Simulation summary

tetragonal Bi₂ScAlO₆ in P4/mmm, at 8 GPa | r2SCAN (remark: doubtful) | mh* (harmonic average over directions) 1.395 m₀
Sb₂SeTe₂, two-dimensional structure, -0.5% biaxial strain in its plane | PBE | average distance from each atom to its closest neighbor 2.970 Å | vertical distance between the top and bottom atoms 7.319 Å | shortest Se–neighbor distance in the first coordination shell 2.834 Å | d_max from Se to its first coordination shell 2.834 Å
B2 ZrRu in Pm-3m | PBEsol | average volume per atom 16.9 A^3/atom [measured: volume 17.21 Å³/atom (diffraction)]
sphalerite (ZnS) | PBE | compression modulus 68 GPa [measured: bulk modulus 75 GPa (zincblende)]
tetragonal TiOF₂ in P4/mmm, at 1.5 GPa | PBE | average volume per atom 14.2 A^3/atom
Si3Ge8C in Pm | GFN1-xTB (tight binding) | compression modulus 82 GPa
tetragonal HgBa₂CoO₄ in P4/mmm | SevenNet-l3i5 (machine-learned potential) (remark: doubtful: it relaxed to a cell whose proportions differ from the given one's by over 8%) | compression modulus 62 GPa
InB2Sb3 in P3m1 | r2SCAN | calculated energy band gap 0.00 eV
tetragonal ordered Si₀.₂₅Ge₀.₇₅ in P4̄m2 | LDA | average volume per atom 21.9 A^3/atom
trigonal KTlI₂ in P3̄m1 | RPBE | compression modulus 11 GPa
perovskite SrCoO₃, +1% biaxial strain in the (001) plane | LAK | calculated energy band gap 0.00 eV
trigonal AuPd₃In₄ in P3m1 | MACE-MPA-0 (machine-learned potential) | wavenumber of the lowest-lying optical phonon at the Brillouin zone centre (negative if imaginary) 20.56 cm⁻¹